DFT results

## SrInGaSnO$_{6}$ in R3, rhombohedral
r2SCAN results
V/N: 12.6 Å³/atom

## PbSi$_{2}$CGe$_{2}$ in P3m1, trigonal, biaxial ε$_{∥}$ = +2%, (11$\bar{2}$0) plane
PBEsol+D3(BJ) results
N(E) within ~0.2 eV of E$_{F}$: 0.072 states/eV per atom
energy relative to the unstrained structure: 8.841 meV per atom
mean biaxial stress (tension positive): 3.449 GPa

## Ba$_{2}$ZrSnO$_{6}$ in P4/mmm, tetragonal
evGW@r²SCAN results
computed minimum direct energy gap: 4.856 eV
experiment: BaZr0.5Sn0.5O3 (alloy, Pm-3m): band gap = 4.2 eV (UV-vis diffuse reflectance at room temperature)

## MgLaCuZn in F$\bar{4}$3m, cubic, in the MgScCuZn lattice
HSE06 results
computed bandgap: 0.00 eV

## Zr$_{2}$AlN in R3m, rhombohedral
r2SCAN results
ρλ perpendicular to the c-axis: 14.54 10⁻¹⁶ Ω m²
c-axis resistivity–mean free path product: 23.82 10⁻¹⁶ Ω m²

## Sn$_{2}$CSi$_{5}$ in P$\bar{4}$2m, tetragonal
HSE06 results
V/N: 20.1 Å³/atom

## TaVCN in Imm2, orthorhombic
LDA+SOC results
remark: doubtful: it includes the strain energy of another functional's geometry
formation energy per atom: -0.82 eV atom⁻¹

## lithium indium diselenide in P$\bar{4}$m2, tetragonal
r²SCAN+D3(BJ) results
V/N: 25.6 Å³/atom